First-principles data

Within TASK, Cs₂PtSb₂ [Cmcm, #63] is found to have an electron effective mass of 0.74 electron masses.
Cd₃ZnSe₄ [P4̄3m, #215] was studied in DFT-PBEsol, where its volume equals 26.7 Å³ per atom.
Within DFT-PBEsol, Nb3W5 [Im-3m] (-2.4% biaxial strain in the (001) plane) is found to have a volume of 15.8 Å³ per atom.
Ge4SiC [P3m1] (-1% biaxial strain in the (0001) plane) was studied in GFN1-xTB (tight binding), where its density of states within about 0.2 eV of the Fermi level equals 0.134 states/eV per atom, its energy relative to the unstrained cell equals 1.733 meV/atom and its mean in-plane stress, positive in tension equals -1.383 GPa.
SrRh₂O₆ [P3̄1m, #162] was studied in DFT-PBEsol, where its bulk modulus equals 96 GPa.
YAl2B5N8 [P3m1] was studied in rVV10, where its volume equals 11.5 Å³ per atom.
Within DFT-r2SCAN, Ba₂VO₃H [Immm, #71] (at a pressure of 6 GPa) is found to have a volume of 14.2 Å³ per atom.
Within DFT-HSE06, Ca₃CdO₄ [Pmmm, #47] is found to have a lattice constant a of 3.391 Å, a lattice constant b of 4.787 Å, a lattice constant c of 6.739 Å, a density of 4.503 g/cm³ and a mean distance to the nearest neighbour of 2.383 Å.
Within SevenNet-0 (machine-learned potential), WO₃ (tungstic oxide) [P2₁/c, #14] is found to have a volume of 14.3 Å³ per atom. When WO3 (P4/nmm) is measured, the volume is 13.83 Å³/atom (diffraction).
Within DFT-PBEsol, Ti₄Mo₃ [C2/m, #12] (+1.5% isotropic strain within the (100) plane) (remark: doubtful: the average over energy may be far from the value at the Fermi level itself, and can even change the other way) is found to have a density of states within about 0.2 eV of the Fermi level of 1.349 states/eV per atom.
Ca₂RuO₄ (dicalcium ruthenate) [Cmce, #64] (at a pressure of 8 GPa) was studied in DFT-HSE06, where its magnetic moment equals 0.29 μB per atom.
Within DFT-HSE06, InGa₃Al₄Sb₈ [R3m, #160] is found to have a volume of 29.9 Å³ per atom.